Calculated properties

| crystal | symmetry | system | theory | remark | result | expt. |
|---|---|---|---|---|---|---|
| wurtzite gallium phosphide | P6_3mc | Te(Ga) center, on 1 of 18 sublattice sites | r²SCAN | doubtful: the moment doesn't fit the electron count, so bands are partly filled on this k-mesh | calculated largest eigenvalue gap in the neighborhood of the Fermi level 0.232 eV; calculated energy gap between occupied and unoccupied states 0.000 eV | GaP (P63mc): band gap 2.19 eV (nanostructure, film, 10 K, photoluminescence excitation) |
| hexagonal lithium sulfide | P6_3/mmc | - | PET-OMat-S (machine-learned potential) | - | E_f -1.19 eV per atom | Li2S (Fm-3m): formation enthalpy -446 kJ/mol (298 K) |
| alpha-CTa2(11-20) slab | - | slab thickness = 7.7 Å | rev-vdW-DF2 | doubtful: it includes the strain energy of another functional's geometry | E_surf 3.86 J/m2 | - |
| SnSb4Se7 | P21/m | Al substituting for Sn, 1 in 4 | HSE06 | - | calculated largest eigenvalue gap in the neighborhood of the Fermi level 0.975 eV; calculated energy gap between occupied and unoccupied states 0.000 eV | - |
| orthorhombic UPO4Cl(001) slab | Cmcm | slab thickness = 3.5 Å | MS-PBEl | - | highest spin moment of any atom 2.010 μB | - |
| monoclinic Co2In2SnSb | Cm | - | LDA | - | near-Fermi-level density of states (DOS, window half-width ≈ 0.4 eV) 0.736 states/eV per atom | - |
| monoclinic KNaZnSe2(001) slab | C2/c | slab thickness = 5.4 Å | HSE06 | - | calculated energy gap 2.85 eV | - |
| trigonal YSc2Al3N6 | P-3m1 | neutral Sc(Y) center, 48-atom host supercell | BLYP | - | calculated largest eigenvalue gap in the neighborhood of the Fermi level 0.238 eV; calculated energy gap between occupied and unoccupied states 0.238 eV | - |
| tetragonal CaLaS2(110) slab | P4/mmm | slab thickness = 11.5 Å | HISS+SOC | doubtful: it includes the strain energy of another functional's geometry | E_surf 0.59 J/m2 | - |
| Ti3Ni2 | P4/mmm | - | HSE06 | doubtful: it includes the strain energy of another functional's geometry | E_f -0.22 eV per atom | - |
| trigonal La6RhCo2 | P-31m | Zr(La) center, on 1 of 18 sublattice sites | HSE06 | - | substitution energy 0.79 eV | - |
| orthorhombic Hf5TiPdSb | Pmm2 | - | r²SCAN | - | vt (polycrystal) 2.192 km/s; Debye temperature from elastic wave velocities 268.5 K | - |
| rhombohedral In3GaTe4(11-20) slab | R-3m | slab thickness = 6.4 Å | r²SCAN | - | near-Fermi-level density of states (DOS, window half-width ≈ 0.2 eV) 0.175 states/eV per atom | - |
| tetragonal YTiPt6 | P4/mmm | neutral V(Pt) center (next to 8 Pt and 4 Ti), 32-atom host supercell | r²SCAN | - | average outward relaxation of the first-neighbor shell around the defect -0.064 Å; maximum change in position of a host atom 0.083 Å | - |
| monoclinic Ti2Nb2In | C2/m | - | HSE06 | - | calculated energy gap 0.00 eV | - |
| orthorhombic Ti3Ni | Imm2 | Al(Ni) center, 11.1% Al substitution | PBEsol | - | near-Fermi-level density of states (DOS, window half-width ≈ 0.4 eV) 1.189 states/eV per atom | - |
| tetragonal YRh2B2C(100) slab | I4/mmm | slab thickness = 7.5 Å | r²SCAN | - | WF 4.34 eV | - |
| trigonal Hf2Sn2S7Se | P3m1 | - | TPSS | - | calculated largest eigenvalue gap in the neighborhood of the Fermi level 0.855 eV; calculated energy gap between occupied and unoccupied states 0.855 eV | - |
| wurtzite cadmium sulfide | - | Ni(Cd) center, on 1 of 18 sublattice sites | HSE06 | doubtful | calculated largest eigenvalue gap in the neighborhood of the Fermi level 2.087 eV; calculated energy gap between occupied and unoccupied states 2.087 eV | undoped CdS (greenockite, P63mc): band gap 2.4 eV |
| InAl4Sb5 | I-4 | (100) surface, 19.7 Å film | r²SCAN | - | E_vac − E_CBM 4.26 eV | - |
| paraelectric antimony sulfoiodide | Pnma | neutral V(I) center, 24-atom host supercell | HSE06+D3(BJ) | - | calculated largest eigenvalue gap in the neighborhood of the Fermi level 1.273 eV; calculated energy gap between occupied and unoccupied states 0.000 eV | undoped SbSI (Pnma): band gap 1.88 eV |
| tetragonal CaScPt2Al | I-4m2 | - | HSE06 | - | calculated energy gap 0.00 eV | - |
| CrIr2Rh | I4/mmm | (100) surface, 3.8 Å film | r²SCAN | doubtful: it includes the strain energy of another functional's geometry | E_surf 3.02 J/m2 | - |
| SiO2 | P1 | V substituting for Si (site 2 of 4), 1 in 16 | PBEsol | - | substitution energy 2.34 eV | - |